| Compound | Symmetry | Theory | Volume [Å³/atom] | observed |
|---|---|---|---|---|
| TiVN2 | P4/mmm, #123 | PBEsol | 8.9 | - |
| ordered Zn0.5Cd0.5O | P-4m2, #115 | WC | 13.8 | - |
| ordered Cd0.75Zn0.25S | Pmm2, #25 | PBE | 24.4 | - |
| IrNiGeSi | Pmn2_1, #31 | PBE | 14.3 | - |
| PtPd2 | I4/mmm, #139 | EAM (force field) | 14.7 | - |
| ordered In0.2Ga0.8As0.4P0.6 | P1, #1 | PET-OMat-S+D3(BJ) (machine-learned potential) | 22.2 | - |
| ordered Sn0.5Ge0.5BrI | P2/m, #10 | rVV10 | 35.4 | - |
| Mn2VPO7 | Cm, #8 | PBEsol | 11.6 | - |
| InW | Pm-3m, #221 | LDA | 17.3 | - |
| FeCo2 | P-6m2, #187 | PBEsol | 10.3 | - |
| PdCo2Si6 | P-3m1, #164 | PBEsol | 13.5 | - |
| WTiO4 | I-4m2 | PBE | 11.2 | - |
| Ta2NbP3 | Amm2, #38 | PET-OMAD-S (machine-learned potential) | 15.5 | - |
| Al6AsP2Sb3 | P31m | PBE | 25.7 | - |
| Au3In | Pmmn, #59 | PBE | 19.0 | volume = 17.98 Å³/atom (diffraction) |
| ordered Sn0.5Si0.5O2 | C2, #5 | PBE | 18.4 | - |
| LaBC | I4mm | PBEsol | 18.0 | - |
| tantala | C2/m, #12 | LDA | 13.2 | Ta2O5 (Pmmm): volume = 12.73 Å³/atom (diffraction) |
| FePt2Ni | P4/mmm, #123 | PBE | 13.7 | - |
| SiGeN2O | P2_1, #4 | MACE-MPA-0 (machine-learned potential) | 13.2 | - |
| chalcopyrite CuInS2 | I-42d | PBE | 21.9 | volume = 21.04 Å³/atom (diffraction) |
| NbW2CN2 | P-6m2, #187 | PET-MAD-S 1.6 (machine-learned potential) | 10.5 | - |
| nickel(II) sulfide | Fm-3m, #225 | PBE | 13.3 | NiS (R3m): volume = 14.02 Å³/atom (diffraction) |
| ordered Si0.375Ge0.625 | P-43m, #215 | Tersoff (force field) | 21.6 | - |
| ordered W0.5Mo0.5Te2 | C2/m, #12 | optB88-vdW | 27.2 | - |
| ordered Ta0.75Nb0.25AsO5 | Pm, #6 | PBE | 16.3 | - |
| Cs2LiGaH5F | Cm, #8 | PBE | 18.2 | - |
| VGe2Sb | R3m, #160 | PBEsol | 19.1 | - |
| TaTe4 | P4/mcc | PBE | 30.2 | TaTe4 (P4cc): volume = 28.89 Å³/atom (diffraction) |
| Ag2SbPS6 | Cm, #8 | r²SCAN | 23.5 | - |
| SnGeSe2S2 | C2 | PBEsol | 27.0 | - |
| InGaO3 | R3c, #161 | PBE | 11.5 | InGaO3 (P63/mmc): volume = 11.42 Å³/atom (diffraction) |